Computed values

In experiments on Ni3S2 (R32), the formation enthalpy is -202.9 kJ/mol (298 K). MS2 gives heazlewoodite (Ni₃S₂) a formation energy of -0.28 eV atom⁻¹.

r2SCAN, corrected for spin-orbit coupling gives WNa₃O₄Cl in P4/nmm, #129 a formation energy of -2.28 eV atom⁻¹.

B3LYP predicts that Ba(IO₃)₂·H₂O in C2/c, #15 has a calculated bandgap of 5.59 eV.

Measurements on ZnGa2S4 (I-4) find a = 5.27, c = 10.4 Å. vdW-DF3-opt2 gives defect chalcopyrite ZnGa2S4 in I-4 an a of 5.284 Å and a lattice parameter c of 10.392 Å.

In experiments on InTiNi2 (Fm-3m), a = 6.099 Å (Cu2MnAl type). vdW-DF-cx gives full-Heusler InTiNi₂ an a of 6.049 Å.

r2SCAN predicts that YCd₄O₁₀B₃ in Cm, #8 has a calculated bandgap of 2.64 eV.

Experiment gives Zn2Zr (Fd-3m) a saturation moment per atom of 0.0567 μB (low temperature). vdW-DF2 predicts that C15 Zn₂Zr has a total magnetic moment per atom of 0.27 μ_B/atom.

Measurements on Cu3VS4 (P-43m) find a band gap of 1.55 eV (powder, optical spectroscopy). r2SCAN predicts that sulvanite Cu3VS4 in P-43m has a calculated bandgap of 1.20 eV.